AlB₄N₃As₂ (R3m) was studied in DFT-LDA, where its computed bandgap energy equals 0.00 eV.
Within HSE06@PBE, chalcopyrite magnesium silicon nitride (biaxially strained by +2.4% in the (001) plane, cell otherwise fixed) is found to have a computed bandgap energy of 4.77 eV. As measured, unstrained MgSiN2 (wurtzite-type superstructure, orthorhombic, Pna21) has a band gap of 5.6 eV (powder, X-ray absorption and emission spectroscopy).
ordered Zr₀.₅Hf₀.₅N (P3m1) was studied in WC, where its computed bandgap energy equals 0.00 eV.
Within B3LYP, K₂LiSb (Cmcm) is found to have a computed bandgap energy of 1.92 eV.
C₂H₆Zn (P2₁/c) was studied in evGW0@r²SCAN, where its computed bandgap energy equals 6.96 eV.
CaCo₂Ge₂ (I4/mmm) (same cell size and shape as CaCo₂Sn₂) was studied in HSE06 hybrid DFT (remark: doubtful: the cell isn't fully relaxed), where its computed bandgap energy equals 0.00 eV.
Pt₄AgPdPb₂ (C2/m) (same cell size and shape as Pt₄AgPdGe₂) was studied in HSE12s+SOC, where its computed bandgap energy equals 0.00 eV.
ScAgCu₂F₈ (I4̄) (+3.6% (001) biaxial strain) was studied in HSE06 hybrid DFT, where its computed bandgap energy equals 3.24 eV.
Within HISS, potassium hexafluorophosphate (KPF₆) (R3̄) (+1.8% [0001]/[112̄0] shear strain) (remark: doubtful: the cell may not be fully relaxed) is found to have a computed bandgap energy of 11.42 eV.
Within TASK, HgSnS₂ (Amm2) is found to have a computed bandgap energy of 0.00 eV.
HfTiAsSb (P6₃mc) was studied in HSE06 hybrid DFT, where its computed bandgap energy equals 0.00 eV.
CdSn₃Zn₂O₆ (Cmm2) (same cell size and shape as MgSn₃Zn₂O₆) was studied in HSE06+D3(BJ), where its computed bandgap energy equals 0.33 eV.
Within HSE06 hybrid DFT, Ta₅Cr₄Mo (P4/mmm) is found to have a computed bandgap energy of 0.00 eV.
Within optB88-vdW, PtCu₆ (R3̄) is found to have a computed bandgap energy of 0.00 eV.
CoPtPd₂ (I4̄m2) was studied in HSE12, where its computed bandgap energy equals 0.00 eV.
Within HSE06 hybrid DFT, Co₂PtAl₄ (Imm2) is found to have a computed bandgap energy of 0.00 eV.
Within HSE06 hybrid DFT, Y₄Rh₂Co₂BC (I4/mmm) ([001] axis strained uniaxially by -1%) is found to have a computed bandgap energy of 0.00 eV.
C2Cl4N3P (Cmcm) (at 8 GPa) was studied in HSE06+D3(BJ), where its computed bandgap energy equals 4.33 eV.
Within GGA-PBEsol, Pb4Rh2Au2CN (I4/mmm) is found to have a computed bandgap energy of 0.00 eV.
AlAu3O6 (C2/m) was studied in HSE06 hybrid DFT, where its computed bandgap energy equals 2.37 eV.
Within vdW-DF-cx, C₆H₈N₃O₅Re (P1̄) (under an applied pressure of 6 GPa) is found to have a computed bandgap energy of 2.95 eV.
In₂Ga₃P₂Sb₃ (R3m) (same cell size and shape as In₂Al₃P₂Sb₃) was studied in HSE06 hybrid DFT, where its computed bandgap energy equals 0.00 eV.
Ba₂MgBi₂ (Cmc2₁) (-2.4% strain along the [010] axis, no transverse cell relaxation) was studied in GGA-PBEsol, where its computed bandgap energy equals 0.56 eV.
Within r²SCAN+rVV10, A7 P (R-3m) (-3% biaxial strain in the (0001) plane, other dimensions held) is found to have a computed bandgap energy of 0.00 eV. As measured, unstrained P (black phosphorus) has a band gap of 0.3 eV (multilayer).